Computed values

crystal	symmetry	system	method	remark	volume [Å³ per atom]	experiment
Hf3Nb2O10	I4/mmm	-	DFT (PBEsol)	-	10.4	-
neighborite (sodium magnesium fluoride)	-	biaxially strained by +0.75% in the (001) plane	DFT (r2SCAN)	-	11.2	unstrained NaMgF3 (Pnma): volume 11.31 Å³/atom (diffraction)
alpha-gallium	-	biaxially strained by -2.4% in the (001) plane	RPBE+D3	-	19.5	unstrained Ga (Cmce): volume 19.47 Å³/atom (diffraction)
C1b MnPtSb	-	-	DFT (r2SCAN)	-	20.0	volume 19.81 Å³/atom (diffraction)
BaMg₁₄Ga	Amm2	biaxially strained by -0.5% in the (010) plane	DFT (LDA)	-	23.1	-
GeSi₇C₈	Pm	-	PET-OMAD-S (machine-learned potential)	-	10.5	-
Si₈Ge₃C₃Sn₂	P3m1	-	DFT (PBE)	-	18.8	-
Ga₂AlN₃	P6₃mc	-	DFT (PBEsol)	-	11.1	-
BaBiO₂Cl	Cmcm	biaxially strained by -1% in the (001) plane	PET-OMat-S (machine-learned potential)	-	22.8	-
Pb₂TiHfO₆	P4/mmm	pressurized to 4 GPa	PET-MAD-S 1.6 (machine-learned potential)	-	12.9	-
tantalum pentoxide	Pbam	-	MACE-MPA-0+D3(BJ) (machine-learned potential)	doubtful: it relaxed to a cell whose proportions differ from the given one's by over 8%	16.6	Ta2O5 (Pmmm): volume 12.73 Å³/atom (diffraction)
AlCu	R-3m	biaxially strained by -2% in the (0001) plane	EAM (force field)	-	12.6	unstrained AlCu (C2/m): volume 14.03 Å³/atom (diffraction)
Fe2CuNi	P3m1	-	MACE-MPA-0 (machine-learned potential)	-	11.8	-
Ge₅C₇	Cm	biaxially strained by -2.25% in the (010) plane	DFT (r2SCAN)	-	11.9	-
CuPd5P2As2	Fmm2	-2.4% biaxial strain in the (010) plane	PET-OMat-S (machine-learned potential)	-	17.9	-
alpha-Si3N4	P31c	-	PET-OMat-S (machine-learned potential)	-	10.7	volume 10.49 Å³/atom (diffraction)
La₂TiGaO₆	P4/mmm	-	DFT (PBEsol)	-	11.8	-
RhCo4Ag	P-6	+4.5% biaxial strain in the (10-10) plane	RPBE	-	14.0	-
KLaTi2O6	Amm2	-	MACE-MPA-0 (machine-learned potential)	-	12.3	-
YbSi	Cmcm	-	DFT (PBEsol)	-	22.3	-
CoAu₂In₃	P3m1	-	DFT (PBEsol)	-	19.3	-
α-sodium hydroxide	Cmcm	-	DFT (LDA)	-	9.5	NaOH (P21/m): volume 10.98 Å³/atom (diffraction)
Sr₂ZrTiO₆	Fm-3m	uniaxially strained by -3% along [001]	MACE-MPA-0 (machine-learned potential)	-	13.3	-
Sr2TiSnO6	Fm-3m	-2.4% uniaxial strain along [110]	DFT (PBE)	-	12.9	-
Ge₅Si₉	Imm2	-	DFT (PBEsol)	-	20.9	-
CaAl₂Si₂	P-3m1	biaxially strained by +3% in the (0001) plane	DFT (r2SCAN)	-	22.0	unstrained CaAl2Si2 (P-3m1): volume 21.11 Å³/atom (diffraction)
K₂Au₂I₃Cl₃	Fmm2	-	DFT (PBE)	-	38.2	-
tungsten trioxide	Cmcm	uniaxially strained by -1% along [100]	DFT (PBE)	-	14.3	unstrained WO3 (P21/c): volume 13.24 Å³/atom (diffraction)
KScTi₂O₆	Pmm2	-	DFT (PBEsol)	-	12.3	-
SiGe	R-3m	-0.5% biaxial strain in the (0001) plane	GFN1-xTB (tight binding)	-	23.0	-
GaAl₂B₂N₅	R3m	-	DFT (PBEsol)	-	8.8	-
AlB₃N₃P	Pmm2	-	PBE+D3(BJ)	-	13.6	-